When Al1 As8 Ga4 In3 (Pm, no. 6) (ε_biax = +2% in the (001) plane) is calculated with DFT (PBE), the lattice constant a is 6.010 Å, the lattice constant b is 4.260 Å, the lattice constant c is 16.62 Å, the density is 4.876 g/cm³, the mean distance to the nearest neighbour is 2.544 Å and the shortest distance from In to its first shell of neighbours is 2.648 Å. When D023 TiAl3 is calculated with r2SCAN meta-GGA, the density is 3.444 g/cm³, the mean distance to the nearest neighbour is 2.741 Å, the lattice constant a is 3.876 Å, the lattice constant c is 16.54 Å and the mean distance from the Ti site to its 12 nearest neighbours is 2.803 Å. Measurements on TiAl3 (I4/mmm) find a = 5.435, c = 8.577 Å (tetragonal). Measurements on TiAl3 (D0_22, I4/mmm) find a density of 3.369 g/cm³. We ran DFT (PBE) on Cd2SSe (R-3m) (-0.8% biaxial strain in the (0001) plane) (remark: doubtful: the average over energy may be far from the value at the Fermi level itself, and can even change the other way) and found that its density of states within about 0.2 eV of the Fermi level is 0.114 states/eV per atom. When Eu3 O4 Sr1 (Pm-3m, no. 221) is calculated with r²SCAN+rVV10, the formation energy is -3.10 eV per atom. When BiMnO2S (P4mm) is calculated with DFT (PBE), the volume is 16.4 Å³ per atom. We ran DFT (PBEsol) on pyrite-type IrO2 and found that its Poisson's ratio (Hill average) is 0.297, its longitudinal speed of sound in a polycrystal is 6.412 km/s, its transverse speed of sound in a polycrystal is 3.443 km/s and its elastic Debye temperature is 538.9 K. We ran MACE-MPA-0 (machine-learned potential) on Mg2 O3 Zn1 (P-3m1, no. 164) (uniaxial [1-100] strain of +1.6%, laterally clamped) and found that its energy relative to the unstrained cell is 2.243 meV/atom and its uniaxial stress, positive in tension is 4.506 GPa. When O3 Pb1 Zr2 (P-6m2, no. 187) is calculated with DFT (PBEsol), the density of states within about 0.2 eV of the Fermi level is 0.552 states/eV per atom. When In2 Lu12 V3 (I4/mmm, no. 139) is calculated with DFT (PBE), the net magnetic moment is 0.12 μB per atom. When Ag1 W1 (Cmmm, no. 65) (external pressure of 5 GPa) is calculated with DFT (PBEsol), the volume is 15.7 Å³ per atom. When Ag2 K2 Se1 Te1 (P4mm, no. 99) (ε_biax = -1% in the (001) plane) is calculated with DFT (PBEsol), the computed smallest direct gap is 0.488 eV. We ran GFN1-xTB (tight binding) on Ge1 Si1 (Pmm2, no. 25) and found that its volume is 23.1 Å³ per atom. We ran r²SCAN+rVV10 on Hf1 Nb1 Te6 Zr1 (P3m1, no. 156) and found that its density of states within about 0.2 eV of the Fermi level is 0.447 states/eV per atom. When Ca1 Fe1 O1 S1 (Cmc21, no. 36) is calculated with revTPSS, the volume is 16.9 Å³ per atom. Experimentally, Ca1 Fe1 O1 S1 (P63mc) has a volume of 17.29 Å³/atom (293 K, diffraction). We ran PET-OMat-S (machine-learned potential) on RbSr2AsBr2 (P-6m2) and found that its formation energy is -1.62 eV per atom. We ran MACE-MPA-0 (machine-learned potential) on YAlSi2O7 (C2) (remark: without LO-TO splitting) and found that its highest zone-center phonon frequency is 950 cm⁻¹. We ran r2SCAN meta-GGA on As2 Zn3 (Pn-3m, no. 224) (external pressure of 4 GPa) (remark: doubtful) and found that its density of states within about 0.2 eV of the Fermi level is 0.117 states/eV per atom. When N5 Sc4 Y1 (C2/m, no. 12) ((001) biaxial strain, ε∥ = +2%, ε⊥ = 0) is calculated with PBE0, the computed band gap is 1.64 eV. When Ta3Mn3Sb2 (Pmm2) (+2.4% biaxial strain in the (010) plane) is calculated with DFT (PBE), the lattice constant a is 5.197 Å, the lattice constant b is 5.137 Å, the lattice constant c is 5.165 Å, the density is 11.45 g/cm³, the mean distance to the nearest neighbour is 2.631 Å and the shortest distance from Sb to its first shell of neighbours is 2.763 Å. We ran r2SCAN meta-GGA on Al (I-43d, no. 220) and found that its computed band gap is 0.00 eV. Experiment gives Al (Fm-3m) a band gap of 0 eV (a metal, no gap). When Hf1 O3 Sr1 (Imma, no. 74) is calculated with vdW-DF-cx, the computed smallest direct gap is 4.029 eV. Experiment gives Hf1 O3 Sr1 (Pnma) a band gap of 6.1 eV (film, spectroscopic ellipsometry). We ran SevenNet-l3i5 (machine-learned potential) on Al1 In2 O6 Sc1 (R-3, no. 148) and found that its formation energy is -2.32 eV per atom. We ran PBE+U on Li2CoAlF7 (Imma) and found that its formation energy is -3.15 eV per atom. We ran DFT (PBE) on Bi1 Cd2 O6 Ta1 (R-3, no. 148) (ε_biax = -2% in the (0001) plane) and found that its lattice constant a is 5.704 Å, its lattice constant c is 14.84 Å, its density is 8.468 g/cm³, its mean distance to the nearest neighbour is 2.078 Å, its shortest distance from Bi to its first shell of neighbours is 2.356 Å and its longest distance from Bi to its first shell of neighbours is 2.356 Å.